Computed values

hexagonal HfSSe (space group P6₃mc) (ε_[11̄00] = +1.5%, uniaxial) was studied in GW (G0W0@r2SCAN), where its calculated band gap Eg equals 1.8 eV. tetragonal hafnium titanium oxide Hf₃TiO₈ (space group P4̄m2) (lattice fixed to that of Hf₃ZrO₈) was studied in DFT-HSE06, where its calculated band gap Eg equals 3.6 eV. In the lab, unstrained SrCuSF (P4/nmm) shows a band gap of 3.1 eV. Within DFT-HSE06, SrCuSF (space group P4/nmm) (-1.2% uniaxial strain along [001]) is found to have a calculated band gap Eg of 2.9 eV. Within r2SCAN+D3(BJ), trigonal Sr₃Ga₃Ge₂TaO₁₄ (space group P321) ((0001) in-plane biaxial strain of +3%, no out-of-plane cell relaxation) is found to have a calculated band gap Eg of 4.0 eV. Within HISS, Rh4NiCu5 (space group P3m1) (-0.5% biaxial strain in the (0001) plane) is found to have a calculated band gap Eg of 0.0 eV. trigonal HfTi₂SSe₅ (space group P3m1) was studied in DFT-HSE06 (remark: doubtful), where its calculated band gap Eg equals 0.4 eV. Within DD-RSH-CAM, C2H6Zn (space group P21/c) is found to have a calculated band gap Eg of 7.2 eV. double perovskite Cs₂NaBiBr₆ was studied in DFT-HSE06, where its calculated band gap Eg equals 3.9 eV. Ni4Sn3Sb (space group Cm) was studied in DFT-PBEsol, where its calculated band gap Eg equals 0.0 eV. GdC2 (space group C2/m) was studied in DFT-PBEsol, where its calculated band gap Eg equals 0.0 eV. TaNbCo3Al3 (space group P4mm) (+1% biaxial strain in the (001) plane) was studied in SCAN, where its calculated band gap Eg equals 0.0 eV. orthorhombic NaSr₂Ca₂B₃N₆ (space group Fmmm) was studied in DFT-PBEsol, where its calculated band gap Eg equals 2.0 eV. orthorhombic ErB₂C (space group Pmma) was studied in HISS, where its calculated band gap Eg equals 0.0 eV. spinel ZnGa2O4 (space group Fd-3m) (+0.8% uniaxial strain along [001]) was studied in vdW-DF3-opt1, where its calculated band gap Eg equals 2.4 eV. monoclinic Hf₃TiS₂Se₆ (space group C2/m) was studied in BEEF-vdW (remark: doubtful: the gap is so narrow that the bands may be crossed or inverted), where its calculated band gap Eg equals 0.1 eV. orthorhombic intermetallic Co₅Pd₂ (space group Immm) (spin-paired calculation) was studied in DFT-r2SCAN, where its calculated band gap Eg equals 0.0 eV.